First-principles data

Experiment gives Al2Ge2O7 (C2/c) a volume of 11.39 Å³/atom (diffraction). Within r²SCAN, Al$_{2}$Ge$_{2}$O$_{7}$ in P$\bar{1}$ is found to have an atomic volume of 9.1 Å³/atom. the silver mercury indium sulfide AgHg$_{2}$InS$_{4}$ in I$\bar{4}$2m was studied in r²SCAN, where its atomic volume equals 25.3 Å³/atom. Mg2ZnN2 in P3m1 was studied in r²SCAN, where its atomic volume equals 11.3 Å³/atom. MgHf3N4 in Pm-3m was studied in r²SCAN, where its atomic volume equals 11.3 Å³/atom.